Relaxed structures from a DFT study of interstitial Co in As2Te3 (C2/m)

They can include metastable forms and reference structures, such as a clean host or a free molecule. Learned potentials proposed many of the starting structures, and made any amorphous part.

A periodic cell (As20CoTe30, charge +1, net moment 2 μB), relaxed in HSE06 with forces of up to 0.12 eV/Å left:
51
Lattice="-0.8559 0 9.9521 7.3066 -10.0542 0.0239 7.3066 10.0542 0.0239" pbc="T T T"
Te 12.722 0.027 0.328
Te 5.286 6.046 0.298
Te 5.406 -5.986 0.425
Te 5.429 -2.052 0.433
Te 5.369 1.953 0.395
As 10.073 -4.026 1.1
As 2.914 -2.091 1.365
As 10.237 0.231 1.417
As 2.87 1.83 1.418
As 10.183 4.114 1.369
Te 7.335 4.019 2.54
Te 7.385 7.989 2.496
Te 7.363 -8.24 2.555
Te 7.561 -0.004 2.761
Te 7.225 -4.261 3.064
Te 3.529 -0.054 3.384
Te 10.889 2.099 3.375
Te 3.456 -4.025 3.467
Te 11.269 -1.732 3.476
Te 3.514 3.845 3.525
Co 9.685 -3.792 3.62
As 1 -0.133 4.045
As 8.377 2.114 4.102
As 8.233 6.01 4.063
As 8.239 -6.369 4.225
As 8.866 -1.652 4.462
As 5.251 6.03 5.728
As 5.557 -2.013 5.844
As 5.303 1.994 5.801
As 5.503 -6.031 5.893
As 12.56 0.019 5.854
Te 10.076 -4.007 6.509
Te 3.047 -2.025 6.536
Te 10.305 4.05 6.589
Te 10.105 0.14 6.731
Te 2.841 1.925 6.687
Te 6.217 8.022 7.242
Te 6.382 0.05 7.328
Te 6.219 4.028 7.262
Te 6.339 -8.073 7.395
Te 6.481 -4.011 7.372
As 3.719 -3.987 8.545
As 10.835 -1.929 8.51
As 3.64 -0.088 8.531
As 10.997 2.139 8.612
As 3.586 3.858 8.582
Te 8.486 6.057 9.525
Te 8.352 -6.102 9.622
Te 8.355 -1.959 9.606
Te 1.13 -0.084 9.55
Te 8.442 2.084 9.591

A periodic cell (As20CoTe30, charge -1, net moment 2 μB), relaxed in HSE06:
51
Lattice="-0.8559 0 9.9521 7.3066 -10.0542 0.0239 7.3066 10.0542 0.0239" pbc="T T T"
Te 5.468 -5.951 0.276
Te 12.648 -0.055 0.38
Te 5.281 2.078 0.442
Te 5.42 -1.907 0.478
Te 5.218 6.044 0.538
As 2.7 2.021 1.275
As 10.288 4.18 1.31
As 2.895 -1.971 1.441
As 10.111 -0.04 1.353
As 10.001 -4.07 1.719
Te 7.207 -8.058 2.323
Te 7.495 4.081 2.623
Te 7.354 7.956 2.593
Te 7.438 0.186 2.682
Te 7.278 -3.767 2.913
Te 10.994 2.043 3.345
Te 3.574 -3.909 3.356
Te 10.8 -1.988 3.418
Te 3.377 0.064 3.394
Te 3.399 3.948 3.41
As 0.848 0.173 3.944
As 8.511 2.141 4.122
As 8.379 6.074 4.126
As 8.314 -1.768 4.234
As 8.515 -7.085 4.451
Co 7.055 -5.191 5.115
As 5.208 -6.707 5.512
As 5.538 -1.743 5.841
As 12.683 -0.176 5.905
As 5.322 5.99 5.866
As 5.43 2.112 5.954
Te 3.023 -1.907 6.53
Te 10.114 -4.044 6.614
Te 10.201 -0.019 6.621
Te 10.287 4.079 6.596
Te 2.964 2.052 6.713
Te 6.503 -3.754 7.212
Te 6.408 -8.23 7.296
Te 6.435 0.157 7.447
Te 6.36 4.113 7.421
Te 6.301 7.923 7.389
As 3.727 -3.963 8.324
As 10.755 -2.09 8.622
As 3.671 0.007 8.694
As 10.971 1.973 8.662
As 3.529 4.073 8.679
Te 1.093 -0.005 9.48
Te 8.552 6.081 9.501
Te 8.305 -6.005 9.573
Te 8.461 2.091 9.604
Te 8.306 -1.944 9.665

A periodic cell (As20CoTe30, charge +1, net moment 2 μB), relaxed in DD-RSH-CAM:
51
Lattice="-0.8559 0 9.9521 7.3066 -10.0542 0.0239 7.3066 10.0542 0.0239" pbc="T T T"
Te 12.73 0.051 0.338
Te 5.342 6.051 0.277
Te 5.438 -2.069 0.438
Te 5.396 1.925 0.402
Te 5.412 -5.976 0.462
As 10.113 -4.039 1.084
As 2.896 -2.104 1.359
As 10.211 0.232 1.397
As 2.864 1.815 1.409
As 10.151 4.111 1.376
Te 7.292 4.048 2.507
Te 7.372 7.985 2.514
Te 7.357 -8.289 2.559
Te 7.533 0.02 2.722
Te 7.207 -4.33 3.016
Te 3.549 -0.087 3.387
Te 10.844 2.123 3.382
Te 3.421 -4.051 3.463
Te 11.301 -1.658 3.495
Te 3.511 3.799 3.536
Co 9.708 -3.784 3.709
As 1.016 -0.155 4.077
As 8.313 2.15 4.081
As 8.192 5.999 4.085
As 8.208 -6.408 4.218
As 8.868 -1.424 4.501
As 5.237 6.032 5.723
As 5.58 -2.033 5.819
As 12.578 0.032 5.834
As 5.277 1.985 5.752
As 5.547 -6.035 5.897
Te 3.065 -2.048 6.52
Te 10.072 -4.012 6.578
Te 10.33 4.054 6.572
Te 10.111 0.156 6.73
Te 2.819 1.913 6.689
Te 6.227 4.012 7.226
Te 6.232 8.022 7.231
Te 6.374 0.05 7.315
Te 6.346 -8.06 7.445
Te 6.474 -4.008 7.406
As 3.71 -4.006 8.542
As 10.889 -1.916 8.521
As 3.664 -0.099 8.534
As 3.618 3.853 8.547
As 11.007 2.167 8.634
Te 1.117 -0.109 9.541
Te 8.464 6.051 9.499
Te 8.378 -6.108 9.618
Te 8.371 -1.963 9.607
Te 8.413 2.08 9.572

A periodic cell (As20CoTe30, net moment 1 μB), relaxed in DD-RSH-CAM:
51
Lattice="-0.8559 0 9.9521 7.3066 -10.0542 0.0239 7.3066 10.0542 0.0239" pbc="T T T"
Te 5.431 1.943 0.35
Te 5.339 6.032 0.287
Te 12.742 0.071 0.384
Te 5.457 -5.999 0.465
Te 5.456 -2.041 0.462
As 10.096 -4.019 0.998
As 2.893 -2.087 1.378
As 2.924 1.833 1.423
As 10.2 4.094 1.402
As 10.234 0.169 1.455
Te 7.359 4.019 2.562
Te 7.357 8.046 2.564
Te 7.505 -8.042 2.717
Te 7.497 0.008 2.694
Te 6.952 -4.022 2.814
Te 3.58 -0.067 3.387
Te 10.882 2.077 3.416
Te 3.448 -4.024 3.481
Co 9.529 -4.029 3.517
Te 3.808 3.804 3.538
Te 11.086 -1.789 3.567
As 1.05 -0.07 4.105
As 8.351 2.075 4.126
As 8.218 6.032 4.115
As 8.592 -6.329 4.407
As 8.546 -1.732 4.379
As 5.169 6.03 5.658
As 12.564 0.032 5.786
As 5.247 1.982 5.762
As 5.549 -6.014 5.858
As 5.546 -2.029 5.859
Te 3.02 -2.044 6.54
Te 10.024 -4.015 6.558
Te 10.332 4.053 6.568
Te 10.109 0.104 6.71
Te 2.793 1.905 6.688
Te 6.208 4.039 7.182
Te 6.214 8.024 7.178
Te 6.356 -8.077 7.372
Te 6.472 -4.021 7.403
Te 6.35 0.034 7.375
As 10.933 -1.857 8.532
As 3.613 3.874 8.501
As 3.743 -4.025 8.605
As 3.658 -0.109 8.558
As 10.961 2.112 8.582
Te 8.475 6.03 9.55
Te 8.382 -6.117 9.58
Te 8.388 -1.922 9.581
Te 1.102 -0.064 9.574
Te 8.409 2.07 9.595

A periodic cell (As20CoTe30, charge -1, net moment 2 μB), relaxed in DD-RSH-CAM:
51
Lattice="-0.8559 0 9.9521 7.3066 -10.0542 0.0239 7.3066 10.0542 0.0239" pbc="T T T"
Te 5.505 -5.944 0.255
Te 12.678 -0.047 0.318
Te 5.412 -1.905 0.497
Te 5.31 2.084 0.474
Te 5.239 6.045 0.483
As 10.139 0.028 1.338
As 2.711 2.002 1.317
As 10.295 4.191 1.329
As 2.857 -1.971 1.415
As 9.973 -4.079 1.681
Te 7.224 -8.071 2.306
Te 7.35 7.925 2.556
Te 7.581 4.056 2.667
Te 7.55 0.205 2.791
Te 7.329 -3.726 2.899
Te 11.124 2.027 3.243
Te 3.615 -3.88 3.368
Te 10.925 -2.009 3.415
Te 3.372 0.041 3.415
Te 3.405 3.914 3.411
As 0.829 0.145 3.952
As 8.675 2.145 4.211
As 8.417 6.088 4.151
As 8.464 -1.781 4.303
As 8.554 -7.164 4.501
Co 7.106 -5.168 5.148
As 5.096 -6.71 5.484
As 12.514 -0.156 5.795
As 5.18 5.963 5.752
As 5.599 -1.758 5.874
As 5.405 2.093 5.94
Te 3.068 -1.888 6.519
Te 9.996 -4.076 6.62
Te 10.049 0.022 6.607
Te 10.214 4.119 6.623
Te 2.925 2.016 6.731
Te 6.319 -8.257 7.247
Te 6.189 7.917 7.242
Te 6.508 -3.747 7.342
Te 6.286 4.148 7.373
Te 6.439 0.182 7.492
As 3.746 -3.921 8.383
As 10.74 -2.113 8.624
As 10.975 2.008 8.614
As 3.679 0.006 8.704
As 3.529 4.056 8.675
Te 1.083 -0.013 9.461
Te 8.526 6.093 9.503
Te 8.284 -6.021 9.6
Te 8.445 2.121 9.627
Te 8.284 -1.942 9.703

A periodic cell (As20CoTe30, atomic moments summing to 1 μB), relaxed in r2SCAN+rVV10:
51
Lattice="-0.8559 0 9.9521 7.3066 -10.0542 0.0239 7.3066 10.0542 0.0239" pbc="T T T"
Te 5.415 -6.015 0.362
Te 5.427 -2.016 0.389
Te 12.657 0.001 0.409
Te 5.434 2.012 0.39
Te 5.424 6.018 0.357
As 10.09 -0.001 1.153
As 2.876 -1.994 1.366
As 2.886 1.989 1.371
As 10.218 -4.043 1.537
As 10.211 4.037 1.543
Te 7.445 -8.013 2.642
Te 7.439 8.021 2.645
Te 7.535 -3.985 2.723
Te 7.526 3.985 2.72
Te 7.144 -0.001 2.83
Te 3.65 -4.012 3.373
Te 3.66 4.011 3.372
Te 11.087 -2.114 3.501
Te 3.545 -0.002 3.463
Co 9.592 -0.003 3.451
Te 11.079 2.114 3.493
As 1.035 0.003 4.132
As 8.455 -6.034 4.174
As 8.446 6.033 4.171
As 8.496 -1.954 4.313
As 8.481 1.944 4.308
As 12.602 0.003 5.731
As 5.286 -6.031 5.768
As 5.405 -2.031 5.803
As 5.399 2.026 5.8
As 5.283 6.036 5.764
Te 10.059 0.003 6.382
Te 2.902 -2.011 6.561
Te 2.898 2.011 6.563
Te 10.114 -4.063 6.679
Te 10.114 4.062 6.675
Te 6.265 -8.065 7.229
Te 6.266 8.07 7.227
Te 6.334 -4.054 7.297
Te 6.386 -0.001 7.282
Te 6.334 4.049 7.287
As 3.548 -3.988 8.529
As 3.559 3.983 8.529
As 10.928 -2.133 8.615
As 3.696 -0.002 8.598
As 10.928 2.134 8.617
Te 8.376 -6.067 9.615
Te 8.36 -2.07 9.614
Te 1.131 0 9.573
Te 8.358 2.066 9.616
Te 8.362 6.065 9.61
